Computed values

1. InAl3N4 (P3m1), -3.6% uniaxial strain along [0001]: LAK calculated smallest direct gap 2.443 eV
2. monoclinic Al1 As2 Ga4 In1 P4 (Cm), under biaxial strain of +1% in the (100) plane: PBE+D4 mean electron effective mass 0.09 m_e
3. trigonal Co2 Ga2 P4 Sc3 (P$\bar{3}$m1): PBE formation energy -0.82 eV/atom
4. cubic CsPbCl$_{3}$ (Pm$\bar{3}$m), under biaxial strain of +1.6% in the (001) plane: SevenNet-0 (machine-learned potential) volume 38.7 Å³/atom; vs measured: unstrained CsPbCl3 (Pm-3m): volume 35.22 Å³/atom (diffraction)
5. hexagonal N1 Zr1 (P6$_{3}$/mmc), biaxially strained by -1.5% in the (0001) plane, cell otherwise fixed: r2SCAN calculated band gap 0.00 eV; vs measured: unstrained N1 Zr1 (NaCl type, Fm-3m): band gap 0 eV (a metal, no gap)
6. trigonal In4 S1 Se2 Te1 (P3m1): PBE+D3(BJ) formation energy -0.43 eV/atom
7. cubic Co2 Pb1 V1 (Fm$\bar{3}$m): PET-OMat-S (machine-learned potential) shear modulus (Hill average) 33.80 GPa, Young's modulus (Hill average) 94.01 GPa, elastic constant C11 163.3 GPa, elastic constant C12 133.3 GPa, elastic constant C44 57.70 GPa, Poisson's ratio (Hill average) 0.391
8. ScCoO3 (P4mm), at 3 GPa: PET-OMat-S (machine-learned potential) volume 12.1 Å³/atom